DFT results

compound, symmetry, case, theory, remark, result, lab value
TiS2Br2, "C2/m, #12", -, rev-vdW-DF2, -, calculated smallest valence-to-conduction band gap at the same k-point 0.886 eV, -
silver selenogallate, "P4_2/m, #84", -, M06-SX, -, calculated smallest valence-to-conduction band gap at the same k-point 3.860 eV; median ħω of optical transitions 7.268 eV, AgGaSe2 (I-42d): band gap 1.83 eV (direct)
1T-stannic sulfide, -, +3.6% shear strain between [1-100] and [11-20], rev-vdW-DF2, -, calculated smallest valence-to-conduction band gap at the same k-point 1.548 eV, "unstrained SnS2 (CdI2 type (C6), P-3m1): smallest direct gap 2.88 eV (direct transition, optical absorption)"
PbTiAs2O8, C2/m, +1.5% biaxial strain in the (010) plane, HSE06 hybrid DFT, -, calculated smallest valence-to-conduction band gap at the same k-point 4.259 eV; hole effective mass m_h* harmonically averaged over directions 1.274 m_0; E_strained − E_unstrained 1.468 meV per atom; average of the two in-plane principal stresses (tension taken as positive) 1.421 GPa, -
ZrMoWO8, Cm, -, DFT-LDA, -, calculated smallest valence-to-conduction band gap at the same k-point 2.738 eV, -
C5N4, "R3c, #161", +6.75% shear strain between [1-100] and [11-20], DD-RSH-CAM, -, calculated smallest valence-to-conduction band gap at the same k-point 10.22 eV, -
ytterbium dibromide, "P-3m1, #164", -, DFT-LDA, -, calculated smallest valence-to-conduction band gap at the same k-point 0.550 eV, -
AlSbSe, Cm, -, SCAN0, -, calculated smallest valence-to-conduction band gap at the same k-point 3.002 eV, -
CsMg4SbBi2, "P4/mmm, #123", -, DFT (PBEsol), -, calculated smallest valence-to-conduction band gap at the same k-point 0.787 eV, -
Pb4H6Cl10Si4, "P-1, #2", -1.2% uniaxial strain along [100], B3PW91, -, calculated smallest valence-to-conduction band gap at the same k-point 3.381 eV, -
C5F2BrI2N, "P2_1/c, #14", -, DD-PBE0+SOC, -, calculated smallest valence-to-conduction band gap at the same k-point 4.930 eV, -
CaZnO2, "Pmmn, #59", "+2.4% biaxial strain in the (001) plane, other dimensions held", HSE06@PBE, -, calculated smallest valence-to-conduction band gap at the same k-point 4.230 eV, -
Ca2PbCl6, P-31m, +1.5% biaxial strain in the (0001) plane, r2SCAN+D3(BJ), -, calculated smallest valence-to-conduction band gap at the same k-point 4.386 eV, -
ordered Zr3Mo0.5W0.5N6, "Cm, #8", +1.5% uniaxial strain along [010], rSCAN, -, calculated smallest valence-to-conduction band gap at the same k-point 2.064 eV, -
α-Bi2SeO5, -, +5.4% shear strain between [001] and [100], DD-RSH-CAM, -, calculated smallest valence-to-conduction band gap at the same k-point 5.025 eV, -
C14H18Ag2Cl4N2, "C2/m, #12", -, HISS, -, calculated smallest valence-to-conduction band gap at the same k-point 1.639 eV, -
ordered Ga0.25Al0.75As0.5P0.5, "Pm, #6", -, HSE06@PBE, -, calculated smallest valence-to-conduction band gap at the same k-point 2.127 eV, -
tellurium(VI) fluoride, "Im-3m, #229", at 6 GPa, evGW0@r2SCAN, -, calculated smallest valence-to-conduction band gap at the same k-point 11.09 eV, -
ditellurium iodide, "C2/m, #12", +2.25% shear strain between [001] and [010], r2SCAN+D3(BJ), -, calculated smallest valence-to-conduction band gap at the same k-point 0.840 eV, -
CuCd2ScTe4, "I-42m, #121", -, HSE06 hybrid DFT, -, calculated smallest valence-to-conduction band gap at the same k-point 2.264 eV; G_H 12.50 GPa; aggregate Young's modulus Y (VRH) 34.09 GPa; C11 52.80 GPa; C12 35.68 GPa; C13 36.33 GPa, -
ScCa2TaO6, "Fm-3m, #225", -, DFT (PBEsol), -, calculated smallest valence-to-conduction band gap at the same k-point 3.116 eV, -
ordered CdS0.25Se0.5Te0.25, "P-4m2, #115", -1% uniaxial strain along [001], HSE06 hybrid DFT, -, calculated smallest valence-to-conduction band gap at the same k-point 1.383 eV; E_strained − E_unstrained 0.785 meV per atom; uniaxial tensile stress (negative in compression) -0.262 GPa, -
ordered PbSe0.5S0.5, "P4/mmm, #123", -, CAM-B3LYP, -, calculated smallest valence-to-conduction band gap at the same k-point 3.166 eV, "PbSe0.5S0.5 (alloy, Fm-3m): band gap 0.33 eV (300 K)"
stannous sulfide, "Imm2, #44", -, HSE06 hybrid DFT, doubtful, calculated smallest valence-to-conduction band gap at the same k-point 1.409 eV, "SnS (orthorhombic, Pnma): smallest direct gap 1.3 eV (approximate)"
ScIn5B2N8, P3m1, -, r2SCANh, -, calculated smallest valence-to-conduction band gap at the same k-point 1.145 eV, -
In4GaB2P7, Imm2, +2% biaxial strain in the (010) plane, SCAN, -, calculated smallest valence-to-conduction band gap at the same k-point 0.591 eV, -
SrPbGe2O6, "Fm-3m, #225", -, M06-2X, -, calculated smallest valence-to-conduction band gap at the same k-point 6.287 eV, -
Hg3Be5S7Se, P3m1, +0.8% biaxial strain in the (10-10) plane, CAM-B3LYP, -, calculated smallest valence-to-conduction band gap at the same k-point 3.989 eV, -
kesterite copper zinc tin selenide, "I-4, #82", -1% uniaxial strain along [100], HSE06 hybrid DFT, -, calculated smallest valence-to-conduction band gap at the same k-point 0.797 eV, unstrained Cu2ZnSnSe4 (I-4): band gap 1.0 eV (direct)
cadmium metatitanate, "Pnma, #62", -, HSE06 hybrid DFT, -, calculated smallest valence-to-conduction band gap at the same k-point 3.695 eV; median ħω of optical transitions 6.927 eV, "band gap 2.8 eV (powder, diffuse reflectance)"
C9H5N, "P-1, #2", at 1 GPa, optB88-vdW, -, calculated smallest valence-to-conduction band gap at the same k-point 2.870 eV, -
AlGaSe3, "Pmm2, #25", -, HSE06 hybrid DFT, -, calculated smallest valence-to-conduction band gap at the same k-point 1.873 eV; hole effective mass m_h* harmonically averaged over directions 0.798 m_0, -